Calculated properties

K2S3 in Cmc21
functional: r²SCAN+rVV10 with independent particles and HSE06's gap, at long wavelengths
long-wavelength birefringence in the independent-particle approximation: 0.399
n(0) (IPA): 2.01

PbHg2S3 in C2
functional: r²SCAN with spin-orbit coupling
VB-edge spin splitting Δ_v from r2SCAN: 9 meV
conduction-band-edge spin splitting calculated with r²SCAN: 107 meV
r²SCAN conduction-band-edge Rashba constant: 1.00 eV Å
uniaxial spin fraction at the CB edge (r2SCAN): 98 %
overall uniaxial spin fraction at the conduction band minimum in r²SCAN: 77 %

SrBi2Te4 in R-3m
functional: hybrid DFT (HSE06)
theoretical min. direct gap: 1.12 eV

Sn(BF4)F in P-1
functional: hybrid DFT (HSE06)
theoretical bandgap: 6.10 eV

PbV2O6 in P-3
functional: G0W0 with spin-orbit coupling
theoretical bandgap: 2.86 eV
expt.: PbV2O6 (Pnma): band gap = 2.6 eV

SrAg2Br4 in I4/mmm
functional: DFT (r2SCAN)
static dielectric constant: 14.9

AgMgInI6 in R3
functional: r²SCAN+rVV10
hole effective mass in the heaviest direction: 4.06 m₀
hole DOS mass: 11.34 m₀
energy separation between the highest and second-highest valence bands at the VBM k-point: 0.28 eV
minimum splitting between the top two valence bands near the VBM: 0.00 eV

NaLiF2 in P3m1
functional: r²SCAN+rVV10
lowest zone-centre optical mode frequency: 124 cm-1
maximum zone-center phonon frequency with LO-TO splitting: 738 cm-1